Calculated properties

Within r2SCAN, Fe3Ir8 (C2/m) (+3.38% shear deformation between [001] and [010]) is found to have a calculated band gap of 0.0 eV. Within HSE06, NaSbTe2 (P1) (ordered P1 structure with 58% unlike-atom pairs) is found to have a calculated band gap of 1.1 eV. Measurements on NaSbTe2 (alloy, Fm-3m) find a band gap of 0.47 eV. Within PBEsol, La2Zn5In3 (P-4m2) is found to have a calculated band gap of 0.0 eV. Within r2SCAN, KRhSe2 (R-3m) (-2% axial strain in the [0001] direction) is found to have a calculated band gap of 1.0 eV. MoZn12 (Im-3) was studied in HSE12s, where its calculated band gap equals 0.0 eV. Within r2SCAN, Ta6Sn2As (P-62m) is found to have a calculated band gap of 0.0 eV. Within vdW-DF2, Fe2CoMn3 (P2/m) ((010) biaxial strain, ε = -1.5%) is found to have a calculated band gap of 0.0 eV. SrCaSnPbTe4 (P2/m) was studied in r2SCAN, where its calculated band gap equals 1.6 eV. Within r²SCANh, Hf2ZrSn2Se10 (P-3m1) is found to have a calculated band gap of 1.2 eV. Ga2Al2NP3 (Cm) was studied in HSE06, where its calculated band gap equals 1.0 eV. HfZr2S3Se3 (R3) (-1.5% axial strain in the [11-20] direction) was studied in sX-LDA, where its calculated band gap equals 0.8 eV. baddeleyite-type TaNO (+2.25% shear deformation between [001] and [010]) was studied in PBEsol, where its calculated band gap equals 1.9 eV. When unstrained TaNO (P21/c) is measured, the band gap is 2.5 eV (approximate value). Pd5AuC2 (C2) was studied in r²SCAN-L, where its calculated band gap equals 0.0 eV. Within HSE06, YAlCO (R-3m) (-2.4% uniaxial strain along [11-20], other dimensions held) is found to have a calculated band gap of 1.1 eV. SbBSe (R-3m) ((0001) biaxial strain, ε = +4.5%) was studied in HSE06, where its calculated band gap equals 0.0 eV. Sc2In3AlN6 (P3m1) was studied in DD-r²SCANH, where its calculated band gap equals 2.2 eV.